Simulation summary

Within MS1, tetragonal IrSr2H5 (I4mm) is found to have a volume of 14.1 Å³/atom. monoclinic Hg3TeS2 (C2) was studied in HSE06, where its lowest optical phonon at the zone centre (negative if imaginary) equals 22.91 cm⁻¹. cubic WV4Ti (F-43m) ((001) plane strained biaxially by +2%) was studied in PBEsol, where its volume equals 14.2 Å³/atom. Experiment gives SbSBr (Pnma) a volume of 26.75 Å³/atom (diffraction). trigonal SbSBr (P3m1) was studied in r2SCAN+D3(BJ), where its volume equals 28.1 Å³/atom. tetragonal WNb2Zr (P4/mmm) was studied in PET-OMat-S (machine-learned potential), where its shear modulus (Hill average) equals 34.05 GPa, its Young's modulus (Hill average) equals 94.55 GPa, its elastic constant C11 equals 234.2 GPa, its elastic constant C12 equals 124.1 GPa, its elastic constant C13 equals 98.00 GPa and its elastic constant C33 equals 181.3 GPa. monoclinic SiTeH2 (Cm) was studied in rVV10 (remark: without LO-TO splitting), where its top optical phonon equals 4238 cm-1. Within r2SCAN, SnGeMo2O8 (Imm2) (remark: not the ground state) is found to have a calculated band gap of 0.00 eV. orthorhombic AlGa2In2P5 (Imm2) was studied in PET-OMAD-S+D3(BJ) (machine-learned potential), where its elastic Debye temperature equals 352.9 K. Within SevenNet-0 (machine-learned potential), ReRh2 (Cmcm) is found to have a volume of 14.4 Å³/atom. Within PET-MAD-S 1.6 (machine-learned potential), LaPdSi (P63/mmc) is found to have a bulk modulus of 82 GPa. hcp Ti ((10-10) plane strained biaxially by +1.5%) was studied in spline MEAM (force field), where its energy relative to the unstrained cell equals 4.109 meV/atom and its mean in-plane stress, positive in tension equals 2.475 GPa. Experimentally, unstrained Mg2Si (Fm-3m) has a band gap of 0.77 eV (extrapolated to 0 K). Within r2SCAN, cubic Mg2Si (Fm-3m) (uniaxial [001] strain of +1.2%) is found to have a calculated band gap of 0.41 eV. hexagonal ZrGe (P6_3/mmc) was studied in RPA@r2SCAN, where its energy of formation equals -0.61 eV/atom. Within HSE06+D3(BJ), In5GaSe6 (Cm) is found to have a hole mass (harmonic mean over directions) of 0.524 m_e and an energy of mixing from GaSe and InSe in the C2/m structure of 4.930 meV/atom. YZnSbS (R-3m) was studied in HSE06+D3(BJ), where its volume equals 23.4 Å³/atom. monoclinic PtCl3I (C2/m) ((001) plane strained biaxially by +1.2%) was studied in PET-MAD-S 1.6+D3(BJ) (machine-learned potential), where its lowest optical phonon at the zone centre (negative if imaginary) equals 52.63 cm⁻¹. monoclinic SnCa2GeS4 (P2/m) was studied in HSE06, where its volume equals 23.1 Å³/atom. Within PBEsol, ReMn2Ga (Fm-3m) is found to have an elastic constant C44 of 138.1 GPa, a Poisson's ratio (Hill average) of 0.317, a longitudinal speed of sound in a polycrystal of 5.921 km/s, a transverse speed of sound in a polycrystal of 3.064 km/s and an elastic Debye temperature of 444.8 K. ZrTiGe2O8 (I-4) was studied in r2SCAN, where its highest zone-centre vibration of the computed cell equals 803.6 cm⁻¹ and its energy of mixing from ZrGeO4 and TiGeO4 in the I41/a structure equals 18.07 meV/atom. Within PBEsol, tetragonal PbPtAl2Sr (I4mm) is found to have an energy of formation of -0.64 eV/atom. Within PBEsol, trigonal SnCSi (P-3m1) (remark: without LO-TO splitting) is found to have a top optical phonon of 737 cm-1. Within HSE06, tetragonal InV2 (I4/mmm) is found to have a bulk modulus of 150 GPa. Within r2SCAN, Mn4RhAu3 (I4/mmm) (remark: not the ground state; doubtful: it relaxed to a cell whose proportions differ from the given one's by over 8%) is found to have a volume of 15.9 Å³/atom. trigonal Al3BN2As2 (P3m1) (in the Al3BN2P2 lattice) was studied in optB86b-vdW, where its density of states within about 0.2 eV of the Fermi level equals 0.152 states/eV per atom.